tetragonal MnRhPt<sub>6</sub> [#123] was studied in r2SCAN meta-GGA (remark: metallic, and in good metals electrons carry most of the heat), where its B/G equals 2.91, its v<sub>l</sub> equals 4.40 km s⁻¹, its transverse wave speed c<sub>T</sub> equals 2.14 km s⁻¹, its mean sound velocity v<sub>m</sub> equals 2.40 km s⁻¹, its Debye temperature T<sub>D</sub> equals 290 K and its minimum lattice thermal conductivity κ<sub>min</sub> equals 0.79 W/(m K).
orthorhombic Ca<sub>3</sub>Pt<sub>2</sub>Au [#65] was studied in r2SCAN meta-GGA (remark: metallic, and in good metals electrons carry most of the heat), where its B/G equals 2.24, its v<sub>l</sub> equals 3.51 km s⁻¹, its transverse wave speed c<sub>T</sub> equals 1.86 km s⁻¹, its mean sound velocity v<sub>m</sub> equals 2.07 km s⁻¹, its Debye temperature T<sub>D</sub> equals 221 K and its minimum lattice thermal conductivity κ<sub>min</sub> equals 0.52 W/(m K).
Within r2SCAN meta-GGA, V7Fe6 [R-3m] (remark: metallic, and in good metals electrons carry most of the heat) is found to have a B/G of 1.89, a v<sub>l</sub> of 6.58 km s⁻¹, a transverse wave speed c<sub>T</sub> of 3.66 km s⁻¹, a mean sound velocity v<sub>m</sub> of 4.08 km s⁻¹, a Debye temperature T<sub>D</sub> of 526 K and a minimum lattice thermal conductivity κ<sub>min</sub> of 1.5 W/(m K).
Within r2SCAN meta-GGA, tetragonal CeIr<sub>2</sub>B<sub>2</sub>C [#139] (remark: metallic, and in good metals electrons carry most of the heat) is found to have a B/G of 3.00, a v<sub>l</sub> of 5.32 km s⁻¹, a transverse wave speed c<sub>T</sub> of 2.56 km s⁻¹, a mean sound velocity v<sub>m</sub> of 2.87 km s⁻¹, a Debye temperature T<sub>D</sub> of 367 K and a minimum lattice thermal conductivity κ<sub>min</sub> of 1.1 W/(m K).
Ta3Nb2Ir [Cmmm] was studied in r2SCAN meta-GGA (remark: metallic, and in good metals electrons carry most of the heat), where its B/G equals 2.48, its v<sub>l</sub> equals 4.83 km s⁻¹, its transverse wave speed c<sub>T</sub> equals 2.48 km s⁻¹, its mean sound velocity v<sub>m</sub> equals 2.77 km s⁻¹, its Debye temperature T<sub>D</sub> equals 320 K and its minimum lattice thermal conductivity κ<sub>min</sub> equals 0.82 W/(m K).
Within r2SCAN meta-GGA, tetragonal ScNb<sub>4</sub>C<sub>4</sub> [#87] (remark: metallic, and in good metals electrons carry most of the heat) is found to have a B/G of 1.43, a v<sub>l</sub> of 8.05 km s⁻¹, a transverse wave speed c<sub>T</sub> of 4.84 km s⁻¹, a mean sound velocity v<sub>m</sub> of 5.36 km s⁻¹, a Debye temperature T<sub>D</sub> of 683 K and a minimum lattice thermal conductivity κ<sub>min</sub> of 1.8 W/(m K).
tetragonal SrCoGe<sub>3</sub> [#107] was studied in r2SCAN meta-GGA (remark: metallic, and in good metals electrons carry most of the heat), where its B/G equals 1.94, its v<sub>l</sub> equals 4.78 km s⁻¹, its transverse wave speed c<sub>T</sub> equals 2.64 km s⁻¹, its mean sound velocity v<sub>m</sub> equals 2.94 km s⁻¹, its Debye temperature T<sub>D</sub> equals 330 K and its minimum lattice thermal conductivity κ<sub>min</sub> equals 0.79 W/(m K).
Within r2SCAN+rVV10, tetragonal Cd<sub>3</sub>BeTe<sub>4</sub> [#121] is found to have a B/G of 2.58, a v<sub>l</sub> of 3.51 km s⁻¹, a transverse wave speed c<sub>T</sub> of 1.77 km s⁻¹, a mean sound velocity v<sub>m</sub> of 1.99 km s⁻¹, a Debye temperature T<sub>D</sub> of 188 K and a minimum lattice thermal conductivity κ<sub>min</sub> of 0.40 W/(m K).
orthorhombic Ni<sub>5</sub>O<sub>8</sub> [#44] was studied in r2SCAN+U, where its B/G equals 2.80, its v<sub>l</sub> equals 6.46 km s⁻¹, its transverse wave speed c<sub>T</sub> equals 3.18 km s⁻¹, its mean sound velocity v<sub>m</sub> equals 3.57 km s⁻¹, its Debye temperature T<sub>D</sub> equals 492 K and its minimum lattice thermal conductivity κ<sub>min</sub> equals 1.5 W/(m K).
Within r2SCAN meta-GGA, monoclinic SrPbHgO<sub>2</sub>Cl<sub>2</sub> [#8] is found to have a B/G of 2.69, a v<sub>l</sub> of 3.16 km s⁻¹, a transverse wave speed c<sub>T</sub> of 1.57 km s⁻¹, a mean sound velocity v<sub>m</sub> of 1.77 km s⁻¹, a Debye temperature T<sub>D</sub> of 188 K and a minimum lattice thermal conductivity κ<sub>min</sub> of 0.45 W/(m K).
hexagonal Ca<sub>3</sub>AgGa<sub>3</sub>Ge<sub>2</sub> [#189] was studied in r2SCAN meta-GGA (remark: metallic, and in good metals electrons carry most of the heat), where its B/G equals 1.40, its v<sub>l</sub> equals 4.78 km s⁻¹, its transverse wave speed c<sub>T</sub> equals 2.89 km s⁻¹, its mean sound velocity v<sub>m</sub> equals 3.20 km s⁻¹, its Debye temperature T<sub>D</sub> equals 345 K and its minimum lattice thermal conductivity κ<sub>min</sub> equals 0.77 W/(m K).
orthorhombic Ta<sub>6</sub>Nb<sub>5</sub>W [#71] was studied in r2SCAN meta-GGA (remark: metallic, and in good metals electrons carry most of the heat), where its B/G equals 3.66, its v<sub>l</sub> equals 4.47 km s⁻¹, its transverse wave speed c<sub>T</sub> equals 2.00 km s⁻¹, its mean sound velocity v<sub>m</sub> equals 2.26 km s⁻¹, its Debye temperature T<sub>D</sub> equals 257 K and its minimum lattice thermal conductivity κ<sub>min</sub> equals 0.69 W/(m K).
orthorhombic Pd<sub>3</sub>Ag<sub>2</sub>Au<sub>3</sub> [#71] was studied in r2SCAN meta-GGA (remark: metallic, and in good metals electrons carry most of the heat), where its B/G equals 3.39, its v<sub>l</sub> equals 3.84 km s⁻¹, its transverse wave speed c<sub>T</sub> equals 1.77 km s⁻¹, its mean sound velocity v<sub>m</sub> equals 1.99 km s⁻¹, its Debye temperature T<sub>D</sub> equals 234 K and its minimum lattice thermal conductivity κ<sub>min</sub> equals 0.64 W/(m K).
Within r2SCAN+U, orthorhombic BaFeF<sub>4</sub> [#36] is found to have a B/G of 2.42, a v<sub>l</sub> of 4.32 km s⁻¹, a transverse wave speed c<sub>T</sub> of 2.23 km s⁻¹, a mean sound velocity v<sub>m</sub> of 2.50 km s⁻¹, a Debye temperature T<sub>D</sub> of 300 K and a minimum lattice thermal conductivity κ<sub>min</sub> of 0.79 W/(m K).
orthorhombic yttrium orthosilicate [#62] was studied in r2SCAN meta-GGA, where its B/G equals 1.95, its v<sub>l</sub> equals 7.50 km s⁻¹, its transverse wave speed c<sub>T</sub> equals 4.14 km s⁻¹, its mean sound velocity v<sub>m</sub> equals 4.62 km s⁻¹, its Debye temperature T<sub>D</sub> equals 594 K and its minimum lattice thermal conductivity κ<sub>min</sub> equals 1.6 W/(m K).
Within r2SCAN meta-GGA, AgNiSbS3 [P212121] is found to have a B/G of 3.13, a v<sub>l</sub> of 3.04 km s⁻¹, a transverse wave speed c<sub>T</sub> of 1.44 km s⁻¹, a mean sound velocity v<sub>m</sub> of 1.62 km s⁻¹, a Debye temperature T<sub>D</sub> of 174 K and a minimum lattice thermal conductivity κ<sub>min</sub> of 0.43 W/(m K).
tetragonal lanthanum vanadate [#125] was studied in r2SCAN meta-GGA, where its B/G equals 2.41, its v<sub>l</sub> equals 6.21 km s⁻¹, its transverse wave speed c<sub>T</sub> equals 3.21 km s⁻¹, its mean sound velocity v<sub>m</sub> equals 3.59 km s⁻¹, its Debye temperature T<sub>D</sub> equals 451 K and its minimum lattice thermal conductivity κ<sub>min</sub> equals 1.2 W/(m K).
Within r2SCAN+rVV10, orthorhombic iron(II) sulfide [#67] is found to have a B/G of 1.48, a v<sub>l</sub> of 3.95 km s⁻¹, a transverse wave speed c<sub>T</sub> of 2.36 km s⁻¹, a mean sound velocity v<sub>m</sub> of 2.61 km s⁻¹, a Debye temperature T<sub>D</sub> of 294 K and a minimum lattice thermal conductivity κ<sub>min</sub> of 0.69 W/(m K). When FeS (P4/nmm) is measured, the Debye temperature is 253.7 K (single crystal, calorimetric, T^3 term of heat capacity).
Within r2SCAN meta-GGA, rhombohedral Hf<sub>2</sub>Co<sub>3</sub>Sn<sub>2</sub> [#160] (remark: metallic, and in good metals electrons carry most of the heat) is found to have a B/G of 1.84, a v<sub>l</sub> of 4.79 km s⁻¹, a transverse wave speed c<sub>T</sub> of 2.69 km s⁻¹, a mean sound velocity v<sub>m</sub> of 2.99 km s⁻¹, a Debye temperature T<sub>D</sub> of 350 K and a minimum lattice thermal conductivity κ<sub>min</sub> of 0.87 W/(m K).
hexagonal HfCr<sub>6</sub>P<sub>4</sub> [#187] was studied in r2SCAN meta-GGA (remark: metallic, and in good metals electrons carry most of the heat), where its B/G equals 1.26, its v<sub>l</sub> equals 6.31 km s⁻¹, its transverse wave speed c<sub>T</sub> equals 3.92 km s⁻¹, its mean sound velocity v<sub>m</sub> equals 4.32 km s⁻¹, its Debye temperature T<sub>D</sub> equals 543 K and its minimum lattice thermal conductivity κ<sub>min</sub> equals 1.4 W/(m K).
Within r2SCAN meta-GGA, Cu9Mg2Sm [P6_3/mmc, No. 194] (remark: metallic, and in good metals electrons carry most of the heat) is found to have a B/G of 2.40, a v<sub>l</sub> of 4.83 km s⁻¹, a transverse wave speed c<sub>T</sub> of 2.50 km s⁻¹, a mean sound velocity v<sub>m</sub> of 2.80 km s⁻¹, a Debye temperature T<sub>D</sub> of 342 K and a minimum lattice thermal conductivity κ<sub>min</sub> of 0.92 W/(m K).
tetragonal Er<sub>5</sub>Pt<sub>2</sub>Bi [#140] was studied in r2SCAN meta-GGA (remark: metallic, and in good metals electrons carry most of the heat), where its B/G equals 2.91, its v<sub>l</sub> equals 2.97 km s⁻¹, its transverse wave speed c<sub>T</sub> equals 1.44 km s⁻¹, its mean sound velocity v<sub>m</sub> equals 1.62 km s⁻¹, its Debye temperature T<sub>D</sub> equals 164 K and its minimum lattice thermal conductivity κ<sub>min</sub> equals 0.38 W/(m K).
Within r2SCAN meta-GGA, rhombohedral Sc<sub>8</sub>CP<sub>3</sub>Se<sub>3</sub> [#166] (remark: metallic, and in good metals electrons carry most of the heat) is found to have a B/G of 1.42, a v<sub>l</sub> of 6.48 km s⁻¹, a transverse wave speed c<sub>T</sub> of 3.91 km s⁻¹, a mean sound velocity v<sub>m</sub> of 4.32 km s⁻¹, a Debye temperature T<sub>D</sub> of 474 K and a minimum lattice thermal conductivity κ<sub>min</sub> of 1.1 W/(m K).
Within r2SCAN+rVV10, orthorhombic Ag<sub>2</sub>SiTe<sub>3</sub> [#36] is found to have a B/G of 3.34, a v<sub>l</sub> of 3.39 km s⁻¹, a transverse wave speed c<sub>T</sub> of 1.57 km s⁻¹, a mean sound velocity v<sub>m</sub> of 1.77 km s⁻¹, a Debye temperature T<sub>D</sub> of 170 K and a minimum lattice thermal conductivity κ<sub>min</sub> of 0.38 W/(m K).